Computed values

With an optimally tuned hybrid with spin-orbit coupling, we obtain for chalcopyrite copper aluminum sulfide a computed energy band gap of 3.5 eV. Experiment gives CuAlS2 (I-42d) a band gap of 3.49 eV (chalcopyrite, direct).

Calculations on Al₃AgY₂ (Cm) with r²SCAN yield a computed energy band gap of 0.0 eV.

With HSE, we obtain for olivine-type ErNaGeO₄ (remark: 4f levels left out) a computed energy band gap of 5.5 eV.

Calculations on AlInBaTe₄ (P4/nbm) with HSE yield a computed energy band gap of 1.7 eV.

Calculations on TiNbSbO6 (P-1) with r2SCAN+U yield a computed energy band gap of 2.7 eV.

With G0W0 with spin-orbit coupling, we obtain for Ga₂Hg₅Se₈ (I4̄m2) a computed energy band gap of 0.8 eV.

Calculations on cubic perovskite barium tin oxide with HSE yield a computed energy band gap of 2.6 eV. When it is measured, the band gap is 2.95 eV (cubic perovskite, single crystal, optical transmission).

Calculations on AlIn₂P₃ (I4̄m2) with HSE yield a computed energy band gap of 2.1 eV.

With r²SCAN, we obtain for ordered Hg₀.₇₅Zn₀.₂₅Se (I4̄2m) a computed energy band gap of 0.0 eV.

Calculations on Ag3AuTe2 (I4132) with HSE yield a computed energy band gap of 0.5 eV. Experiment gives Ag3AuTe2 (I4132) a band gap of 0.58 eV (cubic petzite, powder, 300 K, UV-Vis-NIR diffuse reflectance).

With HSE, we obtain for In₂Zn₅Te₈ (I4̄m2) a computed energy band gap of 1.5 eV.

Calculations on monoclinic digallium triselenide (start: r²SCAN) with GW (G0W0 from r2SCAN) yield a computed energy band gap of 2.5 eV. Measurements on it find a band gap of 1.96 eV (β, 300 K, indirect, electroabsorption).

Calculations on VAgCs₂S₄ (Fddd) with DD-r2SCANH with spin-orbit coupling yield a computed energy band gap of 3.3 eV.

Calculations on CdDy₂S₄ (Fd3̄m) with HSE (remark: 4f levels left out) yield a computed energy band gap of 2.0 eV. Experimentally, it has a band gap of 2.5 eV (spinel).

Calculations on melilite-type V₂ZnNa₂O₇ with r²SCAN yield a computed energy band gap of 3.6 eV.

Calculations on V₁₅TaSi₈O₅₆ (R3) with r²SCAN yield a computed energy band gap of 2.8 eV.

Calculations on SnZn₁₀Rh₁₈B₈ (P4/mbm) with r²SCAN yield a computed energy band gap of 0.0 eV.

Calculations on PbSrGeO₄ (P2₁2₁2₁) with HSE yield a computed energy band gap of 4.8 eV.

Calculations on chalcopyrite zinc tin arsenide with r2SCANh yield a computed energy band gap of 0.8 eV. As measured, it has a band gap of 0.73 eV.

Calculations on CrSi₁₅C₈N₃₂ (P1) with HSE yield a computed energy band gap of 3.2 eV.

Calculations on LaTlTe₄ (P4/nbm) with HSE yield a computed energy band gap of 0.8 eV.

With evGW0, we obtain for HgCd2Te3 (Cc) a computed energy band gap of 1.1 eV.

With DD-r2SCANH with spin-orbit coupling, we obtain for ordered ZnTe₀.₇₅Se₀.₂₅ (P4̄3m) a computed energy band gap of 2.1 eV.

With G0W0 with spin-orbit coupling, we obtain for Sn₂BeMgP₄ (I4̄) a computed energy band gap of 2.0 eV.

Calculations on tetragonal calcium titanium oxide (I4/mcm) with HSE yield a computed energy band gap of 3.8 eV. Measurements on CaTiO3 (orthorhombic perovskite, Pnma) find a band gap of 3.5 eV.

Calculations on CuMg₂ (Fddd) with r²SCAN yield a computed energy band gap of 0.0 eV. In the lab, CuMg2 (Fddd) shows a band gap of 0 eV (metallic, no gap).

Calculations on Mg4ZnSe5 (P3m1) with DD-RSH-CAM with spin-orbit coupling yield a computed energy band gap of 3.8 eV.

Calculations on BaW2O6 (C2/m) (start: r²SCAN) with GW (G0W0 from r2SCAN) yield a computed energy band gap of 2.9 eV.

Calculations on Ag₄KTe₃ (P4/mmm) with r²SCAN yield a computed energy band gap of 0.0 eV.

Calculations on CuNa₆Ge₂ (R3̄m) with r²SCAN yield a computed energy band gap of 0.0 eV.

With r²SCAN, we obtain for MnPrSi₂ (Cmcm) (remark: 4f levels left out) a computed energy band gap of 0.0 eV.

Calculations on ScLa₃O₆ (R3̄) with G0W0 with spin-orbit coupling yield a computed energy band gap of 6.5 eV.